Simulation summary

| crystal | space group | system | method | remark | result | lab value |
|---|---|---|---|---|---|---|
| tetragonal SnSi₃ | P4̄m2, no. 115 | - | GFN1-xTB (tight binding) | without LO-TO splitting | top optical phonon 454 cm⁻¹ | - |
| rhombohedral AuAg | R3̄m, no. 166 | R3̄m starting geometry | EAM (force field) | - | volume 17 Å³ per atom | - |
| rhombohedral Co₂PdNi | R3̄m, no. 166 | -1% (0001) biaxial strain | EAM (force field) | - | volume 12 Å³ per atom | - |
| β-NaFeO2-type MgSiN₂ | - | +1% (010) biaxial strain | DFT (PBEsol) | - | hole mass (harmonic mean over directions) 1.415 m_e; energy relative to the unstrained cell 1.780 meV/atom; mean in-plane stress, positive in tension 2.809 GPa | - |
| rutile MnF2 | P42/mnm | - | DFT (PBEsol) | - | transverse speed of sound in a polycrystal 2.616 km/s; elastic Debye temperature 374.7 K | transverse speed of sound = 2.841 km/s (rutile, 300 K, Hill average of single-crystal constants, pulse ultrasonic), Debye temperature = 397.5 K (rutile, 298 K, from elastic constants, from Hill average sound velocities at room temperature, ultrasonic pulse) |
| monoclinic In₄Ga₄P₅As₃ | Cm, no. 8 | uniaxial strain ε = +1.6% along [010] | DFT (PBE) | doubtful: the gap is so narrow that the bands may be inverted | mean electron mass 0.03 electron masses | - |
| tetragonal Ga₂SbAs | P4̄m2, no. 115 | - | HSE06@PBE | - | calculated smallest direct gap 0.891 eV | GaAs0.5Sb0.5 (alloy, F-43m): band gap = 0.81 eV |
| trigonal InB₂PAs₂ | P3m1, no. 156 | - | MACE-MPA-0 (machine-learned potential) | - | lowest optical phonon at the zone centre (negative if imaginary) 56.49 cm⁻¹ | - |
| Fe | Im-3m | - | r2SCAN meta-GGA | - | net moment 2.7 μB per atom | saturation moment per atom = 2.2 μB (bulk) |
| cubic CaZrO3 | Pm-3m | at 4.5 GPa | HSE06@PBE | - | calculated band gap 5.3 eV | - |
| TiSiO4 | P21/c | - | r2SCAN meta-GGA | - | hole mass (harmonic mean over directions) 1.702 m_e | - |
| tetragonal MgSn₂ZnO₄ | P4/nmm, no. 129 | - | r²SCAN+D3(BJ) | - | volume 14 Å³ per atom | - |
| tetragonal HfZrNbN₃ | I4mm, no. 107 | +1.6% (001) biaxial strain | DFT (PBE) | - | density of states within about 0.2 eV of the Fermi level 0.371 states/eV per atom; energy relative to the unstrained cell 11.18 meV/atom; mean in-plane stress, positive in tension 9.515 GPa | - |
| tetragonal Cs₂LiInCl₆ | P4/mmm, no. 123 | uniaxial strain ε = +1.2% along [110] | DFT (PBEsol) | - | energy relative to the unstrained cell 0.450 meV/atom; uniaxial stress, positive in tension 0.465 GPa | - |
| Na2NiF6 | Fm-3m | - | DFT (PBE) | - | lowest optical phonon at the zone centre (negative if imaginary) -100.8 cm⁻¹; mean electronic relative permittivity 2.570; long-wavelength refractive index (mean over directions) 1.603; birefringence (extraordinary less ordinary index) 0.000 | - |
| rock-salt RbI | Fm3̄m, no. 225 | - | revPBE+D3(BJ) | - | volume 51 Å³ per atom | volume = 49.21 Å³/atom (diffraction) |
| CrMoO₆ | - | two-dimensional (2D) nanosheet, ε_biax = +1% in plane | r2SCAN meta-GGA | doubtful | ionization potential 9.2 eV | - |
| hexagonal SrBPF₁₀ | P6̄2m, no. 189 | - | DFT (PBEsol) | - | calculated smallest direct gap 7.164 eV | - |
| monoclinic SnMoS₄ | P2/m, no. 10 | - | rev-vdW-DF2 | - | energy of formation -0.5 eV per atom | - |
| HfN | P63/mmc | - | SCAN | - | energy of formation -1.9 eV per atom | HfN (B1, Fm-3m): formation enthalpy = -88.2 kcal/mol (298 K) |
| marcasite-type RuSb₂ | - | +1.5% (100) biaxial strain | HSE06 hybrid DFT | - | calculated band gap 0.6 eV | unstrained RuSb2 (marcasite, Pnnm): band gap = 0.29 eV (single crystal, electrical resistivity) |
| trigonal Cs₂Ni₄O₇ | P3̄1m, no. 162 | - | PBE+U | - | lattice constant a 5.421 Å; lattice constant c 6.967 Å | - |
| In2Al3As5 | I-4m2 | +2.25% shear strain between [100] and [001] | PET-OMat-S+D3(BJ) (machine-learned potential) | - | energy relative to the unstrained cell 1.716 meV/atom; shear stress 0.974 GPa | - |
| triclinic HFeO₂ | P1̄, no. 2 | - | r2SCAN meta-GGA | - | calculated band gap 1.4 eV | - |
| tetragonal TiWCo₆ | P4/mmm, no. 123 | - | EAM (force field) | - | shear modulus (Hill average) 46.70 GPa; Young's modulus (Hill average) 128.3 GPa; elastic constant C11 283.5 GPa; elastic constant C12 74.21 GPa; elastic constant C13 162.2 GPa; elastic constant C33 173.1 GPa | - |
| hexagonal WPCl | P6̄m2, no. 187 | under 0.5 GPa | PBE+D3(BJ) | - | lattice constant a 3.005 Å; lattice constant c 12.85 Å; density 8.273 g/cm³; mean distance to the nearest neighbour 2.501 Å; shortest distance from P to its first shell of neighbours 2.481 Å; longest distance from P to its first shell of neighbours 2.481 Å | - |
| cubic Sc₄CN₃ | Pm3̄m, no. 221 | - | DFT-LDA | - | energy of formation -1.8 eV per atom | - |
| trigonal Tl₈TeS₃Se₄ | P3m1, no. 156 | lattice fixed to that of In₈TeS₃Se₄ | r²SCAN+D3(BJ) | - | mean distance to the nearest neighbour 2.674 Å; mean distance from the Tl site to its 4 nearest neighbours 2.713 Å | - |
| rhombohedral CdZnSeTe | R3m, no. 160 | - | HSE06+D3(BJ) | - | calculated band gap 0.8 eV | - |
| cubic Ga₄AsN₃ | P4̄3m, no. 215 | - | DFT-LDA | - | lowest optical phonon at the zone centre (negative if imaginary) 130.7 cm⁻¹ | - |
| orthorhombic Cd₃CoS₄ | Amm2, no. 38 | - | DFT (PBE) | - | volume 24 Å³ per atom | - |
| fcc Au | - | - | DFT-LDA | - | bulk modulus 194 GPa | bulk modulus = 167 GPa (fcc, 298 K) |